Within MS2, cubic HgCu$_{2}$Zr (Fm$\bar{3}$m, no. 225) is found to have a density of states within about 0.2 eV of the Fermi energy of 0.322 states/eV per atom and an average band velocity magnitude at E$_{F}$ of 5.815 10⁵ m/s. monoclinic ZrHf$_{2}$Se$_{4}$Te$_{2}$ (C2/m, no. 12) (+1.5% biaxial strain in the (100) plane) was studied in DFT (PBE) (remark: doubtful), where its density of states within about 0.2 eV of the Fermi energy equals 0.134 states/eV per atom. Within DFT (PBE), Co2NiSi6 (P-3m1) (-1.5% biaxial strain in the (0001) plane) is found to have a density of states within about 0.2 eV of the Fermi energy of 0.238 states/eV per atom. monoclinic CdSn$_{2}$CuO$_{4}$ (Pm, no. 6) was studied in DFT (PBE), where its density of states within about 0.2 eV of the Fermi energy equals 0.134 states/eV per atom. Within DFT-LDA, Cu (Fm-3m) is found to have a density of states within about 0.2 eV of the Fermi energy of 0.289 states/eV per atom and an average band velocity magnitude at E$_{F}$ of 11.11 10⁵ m/s. Within DFT-LDA, Mo3Mn3IrPt (Pm) is found to have a density of states within about 0.2 eV of the Fermi energy of 1.174 states/eV per atom. Within r2SCAN meta-GGA, trigonal CuPdCo (P3m1, no. 156) is found to have a density of states within about 0.2 eV of the Fermi energy of 0.787 states/eV per atom, an average band velocity magnitude at E$_{F}$ of 3.769 10⁵ m/s, a near-E$_{F}$ spin polarization of -59.10 % and a maximum local spin moment of 2.101 μ_B. Ba2HfTiTe6 (P-3m1) (at 3 GPa) was studied in DFT (PBE), where its density of states within about 0.2 eV of the Fermi energy equals 0.438 states/eV per atom. Within r2SCAN+rVV10, fluorite-type CuAl$_{2}$ is found to have a density of states within about 0.2 eV of the Fermi energy of 0.268 states/eV per atom, an average band velocity magnitude at E$_{F}$ of 11.87 10⁵ m/s, a Hill-averaged shear modulus G$_{H}$ of 64.32 GPa, an aggregate Young's modulus Y (VRH) of 161.0 GPa, a second-order elastic constant C$_{11}$ of 182.0 GPa and a second-order elastic constant C$_{12}$ of 71.24 GPa. In the lab, CuAl2 (I4/mcm) shows a shear modulus of 41.4 GPa (4.2 K, ultrasonic pulse-echo) and a Young's modulus of 103 GPa. monoclinic NbInS$_{2}$Se$_{2}$ (Pm, no. 6) (+1.5% uniaxial strain along [001], other dimensions held) was studied in PBE+D3(BJ) (remark: doubtful), where its density of states within about 0.2 eV of the Fermi energy equals 0.247 states/eV per atom. antiperovskite GaNi$_{3}$C was studied in r2SCAN meta-GGA, where its density of states within about 0.2 eV of the Fermi energy equals 0.413 states/eV per atom. fcc ruthenium metal was studied in r2SCAN meta-GGA, where its density of states within about 0.2 eV of the Fermi energy equals 1.055 states/eV per atom and its average band velocity magnitude at E$_{F}$ equals 6.921 10⁵ m/s.